M'-type TaYO4 was studied in LDA (remark: doubtful: it includes the strain energy of another functional's geometry), where its formation energy equals -3.66 eV per atom. Experimentally, it has a formation enthalpy of -2067 kJ/mol (M' monoclinic, powder, 298 K, oxide melt solution calorimetry with literature oxide enthalpies).

GaInBa6O10 (I-42m) was studied in WC (remark: doubtful: it includes the strain energy of another functional's geometry), where its formation energy equals -2.36 eV per atom.

Within r2SCAN+SOC, GaCuBeSe3 (Cm) is found to have a formation energy of -0.67 eV per atom.

Within optB88-vdW, Zn2Cd3Se4Te (Imm2) (remark: doubtful: it includes the strain energy of another functional's geometry) is found to have a formation energy of -0.58 eV per atom.

Within r²SCAN, PtGeSTe (C2/m) is found to have a formation energy of -0.12 eV per atom.

Within r2SCAN+rVV10, Sr4SeTe2S (Cmmm) is found to have a formation energy of -2.18 eV per atom.

Within LAK, CdMgCa2Sr2As2Sb2 (Cm) is found to have a formation energy of -1.01 eV per atom.

K3In2Br5 (I4/mmm) was studied in BLYP, where its formation energy equals -1.72 eV per atom.

MoRh2Al (P4/mmm) was studied in RPA@r2SCAN, where its formation energy equals -0.62 eV per atom.

IrNaSSe (R3m) was studied in MS-PBEl, where its formation energy equals -0.36 eV per atom.

Within r²SCAN, CaCuAl (P-62m) is found to have a formation energy of -0.25 eV per atom.

Within RPA@r2SCAN, TiPdNiIn (F-43m) is found to have a formation energy of -0.47 eV per atom.